Computed values

Calculations on a sheet of H4FeMnO4 [P2/m] (2 layers) with rVV10 (remark: not the ground state) yield a height difference Δz between the highest and lowest atoms of 8.673 Å and a mean interlayer spacing ⟨d⟩ of 4.601 Å. With PBEsol, we obtain for the (001) surface of orthorhombic NiGe [Pnma] (8.6 Å film) an average nearest-neighbor distance ⟨dNN⟩ of 2.331 Å, an extent of the slab's atomic coordinates along the surface normal of 7.507 Å and a smallest interatomic separation of 2.319 Å. Calculations on the (0 1 0) surface plane of Nb2AsP [#44] (15.3 Å thick) with LDA yield a D(E) averaged from about 0.2 eV below to about 0.2 eV above EF of 0.450 states/eV per atom. Calculations on ZrHfSc4Ba2O12 [#6] with LDA (remark: doubtful: it includes the strain energy of another functional's geometry) yield a formation energy referenced to the Pmc21 phases of BaSc2HfO6 and BaSc2ZrO6 of 0.162 meV/atom. With SevenNet-l3i5 (machine-learned potential), we obtain for a neutral P monovacancy (V_P) in Ag6Sc3Na3As4P2 [#150] (pure-element reservoirs, 36-atom supercell) an energy of formation of 2.2 eV. Calculations on the (110) surface of rock-salt MgSe [Fm-3m] (3.9 Å film) with PBE yield a calculated Eg of 1.8 eV. As measured, bulk MgSe (zincblende, F-43m) has a band gap of 4.0 eV. With PET-OMat-S (machine-learned potential), we obtain for the (11-20) surface plane of PtNi [#166] (9.3 Å thick) a specific surface energy of 2.2 J/m2. Calculations on 3R-copper indium oxide with PBEsol yield a volume per atom of 14 Å³ per atom. Experimentally, it has a volume of 13.60 Å³/atom (diffraction). With PBEsol, we obtain for Y substituting for La in LaCu2 [P6/mmm] (1 in 12) a D(E) averaged from about 0.4 eV below to about 0.4 eV above EF of 0.651 states/eV per atom. Calculations on Ge-site Al (Al_Ge) (site 3 of 5) in Ge5Si3 [#8] (1 of 20 replaced) with PBE (remark: doubtful) yield a substitution energy of 0.4 eV. With HSE06, we obtain for the (0 1 0) surface plane of silicon dioxide [#33] (10.6 Å thick) an ionization energy of 9.2 eV. As measured, SiO2 (amorphous) has an ionisation energy of 9.4 eV. With PBEsol, we obtain for the (0001) surface plane of rhombohedral bismuth [#166] (11.6 Å thick) a specific surface energy of 0.3 J/m2. Measurements on Bi (phase not stated) find a mean surface energy of 0.5 J/m² (513 K). Calculations on NiCo2Fe3 [#10] with r2SCAN yield a magnetization M of 2.2 μB per atom. With LDA, we obtain for a neutral Al vacancy (site 2 of 2) in rhombohedral Al4C3 [R-3m] (28-atom cell, C-rich) an energy of formation of 4.7 eV. Calculations on the (11-20) surface plane of Al2LaGe2 [#164] (6.5 Å thick) with LDA yield a D(E) averaged from about 0.2 eV below to about 0.2 eV above EF of 0.331 states/eV per atom. With rVV10, we obtain for HfZrS3Te [Cm] a D(E) averaged from about 0.2 eV below to about 0.2 eV above EF of 0.108 states/eV per atom.